When orthorhombic BaPd2Zn2 (space group Fddd) is calculated with r²SCAN, the V/N is 22.4 A^3/atom. When orthorhombic LiPdCd3 (space group Cmcm) is calculated with r²SCAN, the V/N is 17.9 A^3/atom. We ran r2SCAN+rVV10 on orthorhombic RbNd2AgS4 (space group Cmcm) and found that its V/N is 26.1 A^3/atom. We ran r²SCAN on monoclinic FeCoSb4 (space group P2/m) and found that its V/N is 20.3 A^3/atom. We ran GGA-PBEsol on MgAl2GeN4 (space group I-42m) and found that its V/N is 11.1 A^3/atom. We ran r²SCAN on orthorhombic GaAsO4 (space group Cmmm) and found that its V/N is 9.5 A^3/atom. Experiment gives GaAsO4 (P3121) a volume of 13.61 Å³/atom (173 K, diffraction). We ran r²SCAN on Na2AgP (space group P63/mmc) and found that its V/N is 20.2 A^3/atom. When rhombohedral Bi8Te3 (space group R-3m) is calculated with r2SCAN+rVV10, the V/N is 35.2 A^3/atom. When GdSnSbO6 (space group P312) is calculated with r²SCAN, the V/N is 13.4 A^3/atom. We ran r2SCAN+rVV10 on orthorhombic La2Ag2Sn3 (space group Cmcm) and found that its V/N is 26.0 A^3/atom. When monoclinic Ti5NbC3 (space group C2/m) (spin-restricted) is calculated with r²SCAN, the V/N is 13.4 A^3/atom. When tetragonal LiBa4CuO4(CO3)2 (space group I-42m) is calculated with r²SCAN, the V/N is 14.1 A^3/atom. We ran r2SCAN+rVV10 on rhombohedral ScSbO3 (space group R3m) and found that its V/N is 14.6 A^3/atom. When tetragonal AgZn2GaS4 (space group I-42m) is calculated with r2SCAN+rVV10, the V/N is 20.2 A^3/atom. When monoclinic YNiO3 perovskite is calculated with r2SCAN+U, the V/N is 10.6 A^3/atom. When rhombohedral Sn2Te3 (space group R-3m) is calculated with r²SCAN, the V/N is 32.7 A^3/atom. We ran r2SCAN+rVV10 on monoclinic Bi2(SO4)3 (space group C2/c) and found that its V/N is 13.9 A^3/atom. We ran r²SCAN on tetragonal Ti5NbFe4 (space group P4/mmm) and found that its V/N is 13.7 A^3/atom. When cubic TaNb (space group Pm-3m) is calculated with r²SCAN, the V/N is 18.1 A^3/atom. When ZnTa2O6 (space group Pbcn) is calculated with HSE, the V/N is 11.4 A^3/atom. In the lab, it shows a volume of 11.32 Å³/atom (diffraction). When triclinic BiMnVO5 (space group P-1) is calculated with r²SCAN, the V/N is 14.0 A^3/atom. We ran r²SCAN on monoclinic La6Ir3Pt (space group P21/m) and found that its V/N is 29.2 A^3/atom. When orthorhombic BaNd4Se6 (space group Cmcm) is calculated with r2SCAN+rVV10, the V/N is 29.1 A^3/atom. When triclinic SbTeSe4 (space group P-1) is calculated with r2SCAN+rVV10, the V/N is 28.7 A^3/atom. When hexagonal Li2Mg6Cu (space group P-62m) is calculated with r²SCAN, the V/N is 19.9 A^3/atom. When Cs2CaH4 (space group I4/mmm) is calculated with r²SCAN, the V/N is 23.3 A^3/atom. We ran r2SCAN+rVV10 on wurtzite MgSe and found that its V/N is 26.0 A^3/atom. When orthorhombic KMg5Pt2 (space group Immm) is calculated with r2SCAN+rVV10, the V/N is 23.6 A^3/atom. We ran r²SCAN on rhombohedral Ti2VC2 (space group R-3m) and found that its V/N is 11.4 A^3/atom. When hexagonal Sr3WN3 (space group P63/m) is calculated with r²SCAN, the V/N is 20.8 A^3/atom. When SrNi2As2 (space group I4/mmm) is calculated with r²SCAN, the V/N is 18.3 A^3/atom. We ran r²SCAN on Ba3Al3N5 (space group P-1) and found that its V/N is 16.2 A^3/atom.